Computed values

GaAlO3 (R3c, rhombohedral) by r2SCANh → theoretical direct band gap 5.94 eV, density 5.37 g/cm³, energy above the convex hull of competing phases 15 meV per atom [lab value: GaAlO3 (alloy, R-3c): band gap = 6.45 eV (film, XPS energy-loss onset)]